First-principles data

SevenNet-l3i5 (machine-learned potential) predicts that Co2FeSi in Pm-3m, #221 has a ΔHf of -0.37 eV/atom. Measurements on Co2FeSi (Fm-3m) find a formation enthalpy of -154 kJ/mol (powder, 298 K, high-temperature direct synthesis calorimetry).

r2SCAN gives NiSi in Pmmn, #59 (shear strain of +3.6% between the [010] and [100] directions) a near-Fermi-level density of states (DOS, window half-width ≈ 0.2 eV) of 0.263 states/eV per atom, an average electron speed at the Fermi level of 6.054 10⁵ m/s, an E(ε) − E(0) of 5.935 meV/atom and a τ of 4.604 GPa.

PBEsol+DMFT predicts that CsRuO3 in R-3m, #166 has a largest lasting magnetic moment of any d shell in the paramagnetic regime of 0.266 μB, a largest instantaneous d-shell magnetic moment of 1.617 μB and a quasiparticle mass enhancement of 1.256.

HSE06 gives NaTiS2 in P-3m1 a ΔHf of -1.47 eV/atom.

OFR2 gives Ni3Ag2In in C2, #5 (at p = 5 GPa) a near-Fermi-level density of states (DOS, window half-width ≈ 0.2 eV) of 0.800 states/eV per atom.

r2SCAN predicts that MgZnO2 in C2/m, #12 (+1.5% (001) biaxial strain) has an electron effective mass m* of 0.29 mₑ.

HSE06+D3(BJ) gives VH4 in C2/c, #15 (cell parameters taken from SnH4) a total magnetic moment per atom of 0.20 μ_B/atom.

r2SCAN predicts that gamma-TiAl in P4/mmm, #123 (+0.5% uniaxial strain parallel to [001]) has an average transverse strain of -0.151 %.

PBEsol predicts that Fe6Si in R-3m, #166 (at p = 7.5 GPa) has a cell parameter a of 3.878 angstrom, a c-axis length of 16.79 angstrom, a density ρ of 8.272 g/cm^3, a mean nearest-neighbor separation of 2.368 angstrom, a minimum distance from Fe to its nearest neighbors of 2.365 angstrom and a distance from Fe to its farthest first-shell neighbor of 2.426 angstrom.

PET-OMat-S (machine-learned potential) gives KIn2TiCl6 in R3, #146 (-2% uniaxial strain parallel to [1-100]) a volume of 31.4 Å^3/atom.

PBEsol predicts that Na2CoS2 in Ibam, #72 has a cell parameter a of 6.193 angstrom, a unit-cell edge length b of 11.36 angstrom, a c-axis length of 5.475 angstrom, a density ρ of 2.916 g/cm^3 and a mean nearest-neighbor separation of 2.469 angstrom.

BEEF-vdW gives tetragonal SrRuO3 in I4/mcm, #140 (at p = 3 GPa) a total magnetic moment per atom of 0.40 μ_B/atom. Experiment gives SrRuO3 (orthorhombic perovskite, Pnma) at ambient pressure a saturation moment per atom of 0.28 μB.

LDA predicts that FeNiB2 in Amm2 has a total magnetic moment per atom of 0.17 μ_B/atom.

r2SCAN gives CuZnP2O7 in C2/m, #12 (remark: not the ground state) a total magnetic moment per atom of 0.09 μ_B/atom.

evGW0@PBEsol gives La4Cu4O4SSe3 in P4mm, #99 (+0.8% uniaxial strain parallel to [110]) a theoretical energy gap of 2.69 eV.

PET-OMat-S (machine-learned potential) gives NaRhSe2 in R-3m, #166 a ΔHf of -0.68 eV/atom.

rSCAN gives CaMnF6 in P312, #149 a maximum local spin moment of 2.506 μB.

PBEsol0 predicts that In4Al2P5As in P3m1, #156 has a theoretical energy gap of 2.16 eV.

PBEsol gives LaZrN2 in R-3m, #166 a volume of 14.2 Å^3/atom.

PBEsol gives IrNiAg3Pt2 in Cm, #8 a total magnetic moment per atom of 0.16 μ_B/atom.

PET-OMat-S+D3(BJ) (machine-learned potential) predicts that Rb3K2LiSb2 in R-3m, #166 has a ΔHf of -0.44 eV/atom.

WC predicts that FePt3Zn2 in P4/mmm, #123 has a near-Fermi-level density of states (DOS, window half-width ≈ 0.2 eV) of 0.610 states/eV per atom, a spin polarisation in the vicinity of the Fermi level of -49.17 % and a maximum local spin moment of 3.147 μB.

RPA@r2SCAN predicts that Sc2Se3 in Immm, #71 has a ΔHf of -1.37 eV/atom.

HSE06+D3(BJ) gives C4H4TlI3N2 in P-1, #2 (-1.5% uniaxial strain parallel to [010]) a theoretical direct band gap of 2.940 eV.

PBEsol predicts that CuCoO2 in P-1, #2 (cell parameters taken from CuMnO2) has a mean nearest-neighbor separation of 1.909 angstrom and a ⟨dNN⟩ (Co site, 4-fold coordination) of 1.933 angstrom.

HSE06 gives Mg2Pt4B in Cmmm, #65 (-3% (001) biaxial strain) a theoretical energy gap of 0.00 eV.

PET-OMat-S (machine-learned potential) predicts that CoAlSn in Pnma, #62 has a bulk modulus K of 98 GPa.

HISS+SOC predicts that Pb3Cd2S5 in I4/mmm (+0.75% biaxial strain in the (100) plane) has a theoretical direct band gap of 0.884 eV and a hole effective mass mh* harmonically averaged over directions of 0.213 mₑ.

PET-OMat-S (machine-learned potential) predicts that LaMn2Al5 in I4/mmm, #139 has a highest phonon frequency at q = 0 for the cell used in the calculation of 301.9 1/cm.

r2SCAN predicts that Sr2AlTaO6 in P4/mmm, #123 (P4/mmm starting geometry (form 2)) has an energy relative to the P4/mmm (form 1) phase of 9.75 meV/atom.

BLYP+D3 gives Na2MgSnS4 in I-42m, #121 an electron effective mass m* of 0.33 mₑ.

SCAN+rVV10 gives rhombohedral KNbO3 (-4.5% biaxial strain in (11-20), no Poisson relaxation) an E(ε) − E(0) of 68.38 meV/atom and an average in-plane stress (tensile positive) of -21.89 GPa.